First-principles data

Calculations on AgCuBr6 in R-3, rhombohedral with DFT (LDA) yield a volume of 23.9 Å³/atom.
With DFT-HSE06, we obtain for Rb2TeCl4Br2 in I4/mmm a volume of 33.4 Å³/atom.
Calculations on RuBi4Br2 in I4/m (+1% biaxial strain in the (110) plane) with PET-OMat-S+D3(BJ) (machine-learned potential) (remark: doubtful: the cells may differ in a second way, such as a distortion that only some of them made, so their differences needn't come from the stated change) yield a volume of 30.1 Å³/atom.
With DFT-HSE06, we obtain for WO3 in P-421m, tetragonal (+1.5% biaxial strain in the (110) plane) a volume of 14.1 Å³/atom. Experimentally, unstrained WO3 (P21/c) has a volume of 13.22 Å³/atom (diffraction).